First-principles data

- RhNi3Cu4 (I4/mmm): r2SCAN meta-GGA atomic volume 11.4 Å^3/atom
- zinc lutetium aluminum selenide ZnLuAlSe4 (I-4), at 4 gigapascals: DFT-LDA atomic volume 20.7 Å^3/atom
- Bi4Ge3O12 (bismuth germanate) (I4/mmm): r²SCAN+D3(BJ) atomic volume 11.8 Å^3/atom; vs measured: Bi4Ge3O12 (I-43d): volume 15.22 Å³/atom (diffraction)
- yttrium scandium aluminum oxide Y2ScAlO6 (C2/m): SevenNet-0+D3(BJ) (machine-learned potential) atomic volume 11.4 Å^3/atom
- Ga5Al3PSb7 (Pmm2): r2SCAN meta-GGA atomic volume 27.9 Å^3/atom
- gadolinium bismuth oxide Gd2BiO2 (I4/mmm), +1% isotropic strain within the (001) plane: r2SCAN meta-GGA atomic volume 21.1 Å^3/atom
- GeSnSr2Zn2 (P-6m2): r2SCAN meta-GGA atomic volume 26.4 Å^3/atom
- wolframite-type nickel tungstate: DFT (PBEsol) (remark: not the ground state) atomic volume 10.4 Å^3/atom; vs measured: volume 10.65 Å³/atom (diffraction)
- wurtzite magnesium selenide, uniaxial [11-20] strain of -0.75%: r2SCAN meta-GGA atomic volume 26.1 Å^3/atom
- AgGa3La2Pd3Pt (Cm), -3% isotropic strain within the (001) plane: DFT (PBEsol) atomic volume 18.8 Å^3/atom
- barium strontium zirconium sulfide BaSrZrS4 (P2_1/m): DFT (PBEsol) atomic volume 28.0 Å^3/atom
- V11Mo (Immm): HSE06 hybrid DFT (remark: doubtful: it relaxed to a cell whose proportions differ from the given one's by over 8%) atomic volume 13.3 Å^3/atom
- HfS3 (hafnium trisulfide) (Cmcm): r²SCAN+D3(BJ) atomic volume 20.6 Å^3/atom
- AgAlS4Si (C2): DFT (PBEsol) atomic volume 21.4 Å^3/atom
- CH5NS2 (Pc), at 4 gigapascals: r²SCAN+D3(BJ) atomic volume 10.6 Å^3/atom
- Sn2TeO5 (P-421c): DFT (PBEsol) atomic volume 16.9 Å^3/atom
- AsB6NP4 (P3m1): PET-MAD-S 1.6 (machine-learned potential) atomic volume 11.1 Å^3/atom
- intermetallic Au2CuSn (Fm-3m): PET-OMat-S (machine-learned potential) atomic volume 18.3 Å^3/atom
- chalcopyrite-type zinc tin antimonide, uniaxial [100] strain of +3%: HSE06 hybrid DFT atomic volume 32.1 Å^3/atom
- intermetallic TaNb3Pt8 (Immm): SevenNet-l3i5 (machine-learned potential) atomic volume 16.6 Å^3/atom
- CrMnO8Sb2 (Cmmm): r2SCAN meta-GGA atomic volume 11.0 Å^3/atom
- GeHf3Nb3Si2 (P-62m): DFT (PBEsol) atomic volume 17.6 Å^3/atom
- sodium silver aluminum fluoride NaAg2AlF6 (Fm-3m): r2SCAN meta-GGA atomic volume 12.3 Å^3/atom
- C7H8N4Te (P21): rVV10 (remark: doubtful: the cell isn't fully relaxed) atomic volume 10.9 Å^3/atom